Simulation summary

PdAuIn [I4mm], -2.25% uniaxial strain along [001]
functional: PET-OMAD-S (machine-learned potential)
volume: 17.2 Å³/atom

K4SnPb3Br12 [I4/m]
functional: HSE
volume: 38.6 Å³/atom

NbFe2 [Fd-3m]
functional: MN15-L
density of states within about 0.2 eV of the Fermi level: 0.880 states/eV per atom
spin polarisation near the Fermi level: 15.99 %
largest spin moment on one atom: 2.835 μB

C4H7BrINS2 [Cc], -1.5% strain applied along the [100] axis
functional: HSE06+D3
volume: 14.6 Å³/atom
experiment: unstrained C4H7BrINS2 (Cc): volume 14.56 Å³/atom (293 K, diffraction)

Mg3VCo4 [R-3m]
functional: GGA-PBEsol
volume: 12.5 Å³/atom

Rb2SBr4 [I4/mmm], +3% shear deformation between [100] and [001]
functional: rSCAN
remark: doubtful
hole mass (harmonic mean over directions): 7.394 m_e

EuCo4P3 [P4/mmm], in the unit cell of EuCu4P3
functional: HSE
calculated band gap: 0.00 eV

LaScAg2Cd2Sb4 [P3m1]
functional: r²SCAN
remark: doubtful: the gap is so narrow that the bands may be inverted
mean electron mass: 0.42 m_e

Ga2BPAs2 [Imm2], +1% biaxial strain in the (001) plane
functional: GGA-PBEsol
volume: 18.6 Å³/atom

MgNi2O3 [C2/m]
functional: GGA-PBEsol
remark: doubtful: two programs disagree under PBEsol
net moment: 0.33 μB/atom

C8H12Cl4N4O2V2 [P-1], 2 GPa
functional: optB88-vdW+U
largest spin moment on one atom: 1.014 μB

In2GaBN4 [I-42m]
functional: PBEsol0
calculated band gap: 2.46 eV

TaNbZr2Ti4As4 [Amm2]
functional: r²SCAN
energy of formation: -0.87 eV/atom

LaCoSn6 [P4/mmm]
functional: r²SCAN
density: 7.185 g/cm³
mean distance to the nearest neighbour: 2.879 Å
lattice constant a: 4.470 Å
lattice constant c: 10.53 Å
mean distance from the Sn site to its first shell of neighbours: 3.066 Å

SrCd2Sb2 [P-3m1]
functional: MS2
remark: doubtful: the gap is so narrow that the bands may be crossed or inverted
calculated band gap: 0.10 eV

C4Cl4S3 [P-1], 3 GPa
functional: LDA
calculated band gap: 1.03 eV